Simulation summary

Li in Im-3m
functional: GGA-PBEsol
mean atomic volume: 19.7 Å³ per atom
observed: volume 21.63 Å³/atom (293 K, diffraction)

Mg2FeZn2O5 in C2/m
functional: PBE+U
mean atomic volume: 10.1 Å³ per atom

MnFe3Ni12 in P4/mmm, -1.6% biaxial strain in the (001) plane
functional: GGA-PBEsol
mean atomic volume: 10.5 Å³ per atom

BiSbTe3 in Immm
functional: PET-OMAD-S (machine-learned potential)
mean atomic volume: 31.7 Å³ per atom

Al4Se3S in P3m1, -1.5% biaxial strain in the (0001) plane
functional: MACE-MPA-0+D3(BJ) (machine-learned potential)
mean atomic volume: 23.2 Å³ per atom

Cd3HgZn2S6 in Cm
functional: r²SCAN
mean atomic volume: 23.5 Å³ per atom

kesterite Cu2ZnSnSe4 in I-4
functional: GGA-PBE
mean atomic volume: 24.3 Å³ per atom
observed: Cu2ZnSnSe4 (I-42m): volume 22.93 Å³/atom (diffraction)

S in P3_221
functional: r²SCAN+D3(BJ)
mean atomic volume: 23.8 Å³ per atom
observed: S (Fddd): volume 25.78 Å³/atom (diffraction)